{"compound": "Ti3TaAl2C2", "space_group": "P3m1", "method": "r²SCAN", "mean atomic volume [Å³ per atom]": 13.9}
{"compound": "Sn₃SbTe₂", "space_group": "No. 62", "method": "r2SCAN+rVV10", "mean atomic volume [Å³ per atom]": 30.3}
{"compound": "Ba₂ZnSi₂O₇", "space_group": "No. 113", "method": "r²SCAN", "mean atomic volume [Å³ per atom]": 15.2, "observed": "Ba2ZnSi2O7 (C2/c): volume = 14.81 Å³/atom (293 K, diffraction)"}
{"compound": "LiMnO2", "space_group": "Pmmn", "method": "r2SCAN+U", "mean atomic volume [Å³ per atom]": 9.2, "observed": "volume = 9.26 Å³/atom (diffraction)"}
{"compound": "molybdenite (MoS₂)", "space_group": "No. 194", "method": "r2SCAN+rVV10", "mean atomic volume [Å³ per atom]": 18.2, "observed": "volume = 17.86 Å³/atom (diffraction)"}
{"compound": "Ca₂FeH₆", "space_group": "No. 225", "method": "r2SCAN+rVV10", "mean atomic volume [Å³ per atom]": 9.3}
{"compound": "NaTa₃N₅", "space_group": "No. 63", "method": "r²SCAN", "mean atomic volume [Å³ per atom]": 11.8, "observed": "volume = 11.69 Å³/atom (diffraction)"}
{"compound": "Nb₂₁S₈", "space_group": "No. 87", "method": "r²SCAN", "mean atomic volume [Å³ per atom]": 16.5}
{"compound": "Ti₂TcFe", "space_group": "No. 225", "method": "r²SCAN", "mean atomic volume [Å³ per atom]": 13.9}
{"compound": "sulvanite-type Cu₃TaTe₄", "method": "r2SCAN+rVV10", "mean atomic volume [Å³ per atom]": 25.7}
{"compound": "Cu₆ZnSi", "space_group": "No. 225", "method": "r²SCAN", "mean atomic volume [Å³ per atom]": 11.7}
{"compound": "Sb4Te3Se3", "space_group": "Cm", "method": "r2SCAN+rVV10", "mean atomic volume [Å³ per atom]": 30.1}
{"compound": "Pb₃Ti₂O₇", "space_group": "No. 139", "method": "r2SCAN+rVV10", "mean atomic volume [Å³ per atom]": 13.2}
{"compound": "V₈MoTc₂", "space_group": "No. 12", "method": "r²SCAN", "mean atomic volume [Å³ per atom]": 13.5}
{"compound": "BaRuB", "space_group": "P4/nmm", "method": "LDA", "mean atomic volume [Å³ per atom]": 24.6}
{"compound": "Ca₂Hf₃O₈", "space_group": "No. 12", "method": "r²SCAN", "mean atomic volume [Å³ per atom]": 14.1}
{"compound": "Li₄(OH)₃Br", "space_group": "No. 11", "method": "HSE06", "mean atomic volume [Å³ per atom]": 12.2, "observed": "volume = 12.19 Å³/atom (diffraction)"}
{"compound": "MnAl₃", "space_group": "No. 187", "system": "spin-restricted", "method": "r²SCAN", "mean atomic volume [Å³ per atom]": 14.3}
{"compound": "LaBi₅O₉", "space_group": "No. 8", "method": "r2SCAN+rVV10", "mean atomic volume [Å³ per atom]": 16.9}
{"compound": "Ti₃ZnN", "space_group": "No. 221", "method": "r²SCAN", "mean atomic volume [Å³ per atom]": 13.6}
{"compound": "LaTh₃Bi₄", "space_group": "No. 65", "method": "r²SCAN", "mean atomic volume [Å³ per atom]": 34.7}
{"compound": "Cs₂GeBr₆", "space_group": "No. 225", "method": "r2SCAN+rVV10", "mean atomic volume [Å³ per atom]": 33.3}
{"compound": "Ag2ZnGeTe4", "space_group": "I-4", "method": "r²SCAN", "mean atomic volume [Å³ per atom]": 30.5}
{"compound": "chalcopyrite ZnGeP2", "space_group": "I-42d", "method": "r²SCAN", "mean atomic volume [Å³ per atom]": 19.9, "observed": "volume = 20.05 Å³/atom (diffraction)"}